Simulation summary

compound; symmetry; case; observed; method; remark; highest zone-center phonon frequency [cm-1]
phosphorus(III) iodide; -; 2D form; -; PBE; without LO-TO splitting; 301
wurtzite gallium(III) antimonide; P63mc, #186; +2.4% axial strain along [11-20] at fixed cross-section; GaSb (F-43m): highest zone-centre phonon 226 cm⁻¹ (by Raman scattering, on a bulk sample); PBE+D3; without LO-TO splitting; 226
Zn2SeTe; P3m1, #156; ε_biax = +2% in the (0001) plane; -; PET-OMat-S+D3(BJ) (machine-learned potential); without LO-TO splitting; 208
palladinite (palladous oxide); -; -; highest zone-centre phonon 651 cm⁻¹ (B1g, highest of Raman-active modes only, Raman scattering); r2SCAN; without LO-TO splitting; 605
PbCsBr2Cl; P4/mmm, #123; ε_biax = +2% in the (110) plane; -; PET-MAD-S 1.6 (machine-learned potential); without LO-TO splitting; 96
Ga5In5NiLa2; I-4m2, #119; -; -; SevenNet-0 (machine-learned potential); without LO-TO splitting; 220
Ga2MoHf6; P-62m, #189; -; -; PET-OMat-S (machine-learned potential); without LO-TO splitting; 196
InH2F; P4/mmm, #123; -; -; PET-MAD-S 1.6 (machine-learned potential); without LO-TO splitting; 1669
Ge2Y2Te5; P-3m1, #164; -; -; rVV10; without LO-TO splitting; 181
SnGeO4; Cmmm; +2.25% shear strain between [010] and [001]; -; PBE; without LO-TO splitting; 744
CdI2-type hafnium(IV) selenide; -; ε_biax = +0.8% in the (0001) plane; -; PET-OMAD-S+D3(BJ) (machine-learned potential); without LO-TO splitting; 221
AgSbSeTe; P3m1, #156; ε_biax = -2% in the (0001) plane; -; MACE-MPA-0 (machine-learned potential); without LO-TO splitting; 143
rhombohedral lanthanum aluminium oxide; R-3c, #167; uniaxial [11-20] strain of +0.75%; -; PBEsol; without LO-TO splitting; 747
Bh CoPt; P-6m2; -; -; PBEsol; without LO-TO splitting; 258
cubic boron monoarsenide; F-43m, #216; -2.4% biaxial strain in (001), no Poisson relaxation; unstrained BAs (zinc blende, F-43m): highest zone-centre phonon 698 cm⁻¹ (single crystal, 294 K, Raman spectroscopy); PET-OMat-S (machine-learned potential); without LO-TO splitting; 719
Sn3HfS2Se6; P3m1, #156; -; -; SevenNet-l3i5+D3(BJ) (machine-learned potential); without LO-TO splitting; 303